Ru3Os/Os(0001), 50 °C, 1000 Pa was studied in RPBE (remark: counted from water less hydrogen), where its energy of oxygen in the adsorbed state equals -0.19 eV.
threefold-coordinated oxygen vacancy adjacent to Sr in HfO2 at Δμ(O) = −4 eV was studied in VASP (PBEsol, Makov-Payne), where its first-electron trap depth equals 0.977 eV, its optical trap depth of the first electron equals 1.95 eV, its effective U equals 0.812 eV and its E_bind equals 1.79 eV.
Ca2Rh2Al (Immm, #71) was studied in DFT (r2SCAN), where its density equals 5.09 g/cm^3, its atomisation energy per atom equals 4.40 eV atom⁻¹ and its density of states at the Fermi energy equals 0.424 per eV per atom.
Within our DFT code (r2SCAN), magnesium-doped GaAs with a dopant concentration of 10^17.9 cm⁻³, grown at 750 °C and anion share 0.5 (remark: an upper limit) is found to have a log₁₀(compensating charge density/cm⁻³) of 12.
CaLaNi4 (F-43m) was studied in r2SCAN+rVV10, where its magnetic moment equals 0.00 μB per atom.
CdTh(AsO4)2 (I-4, #82) was studied in r2SCAN+rVV10, where its magnetic moment equals 0.00 μB per atom.
BaIr2B2 (I4/mmm, #139) was studied in DFT-PBE, where its E_form equals -0.51 eV atom⁻¹.
PaAlSi2 (P-3m1, #164) was studied in DFT (r2SCAN), where its density equals 6.77 g/cm^3, its energy above the convex hull of competing phases equals 55 meV per atom, its atomisation energy per atom equals 5.16 eV atom⁻¹ and its density of states at the Fermi energy equals 0.91 per eV per atom.
Sc3Mg2Hf2Al13 (P4/mmm, #123) was studied in DFT (r2SCAN), where its E_form equals -0.41 eV atom⁻¹.
Ru2GaGe (P4/mmm, #123) was studied in DFT (r2SCAN), where its V/N equals 13.5 Å^3/atom.
Within DFT (r2SCAN), Ba2LaNbO6 (R-3, #148) is found to have a V/N of 16.2 Å^3/atom. Experimentally, Ba2LaNbO6 (C2/m) has a volume of 15.61 Å³/atom (300 K, diffraction).
Within our DFT code (r2SCAN), Ca3Si5-contacted silicon with 1/3 P occupancy of plane 2 at a doping level of 2.5×10²⁰/cm³ is found to have an n-type barrier height φBn of -0.0915 eV, an EF depth into the slab bands of 0.091 eV, a log10 of ρc for the n-type contact of -9.39 Ω cm² and a log₁₀(p-type contact resistivity ρc) of -7.68 Ω cm².
Within DFT (r2SCAN), BaNiP (Pnma, #62) is found to have a magnetic moment of 0.00 μB per atom.
Within DFT (r2SCAN), Zr12P13Se11 (Pmm2, #25) is found to have a magnetic moment of 0.00 μB per atom.
Within r2SCAN+rVV10, KPrTe2 (R-3m, #166) (remark: 4f levels left out) is found to have a computed VBM–CBM gap of 1.52 eV.
Within our DFT code (r2SCAN), zinc-doped GaAs with a dopant concentration of 10^20 cm⁻³, grown at 900 °C and anion share 0.6 is found to have a log10 p (cm^-3) of 20.00, a log₁₀ of the solubility C_sol in cm⁻³ of 20.71 and a supersaturation in energy terms of -0.431 eV.